crystal & symmetry & method & volume [Å³/atom] & observed \\
\hline
LiSr2CuO4 & P4/mmm & optB88-vdW & 13 & - \\
InAl$_{2}$Fe$_{2}$Mn & I4/mmm & DFT-PBEsol & 13 & - \\
SnTaHf$_{2}$ & Ama2 & PET-OMat-S (machine-learned potential) & 21 & - \\
Ni$_{3}$Nb & Pm-3m & optPBE-vdW & 13 & Ni3Nb (Pmmn): volume 12.32 Å³/atom (diffraction) \\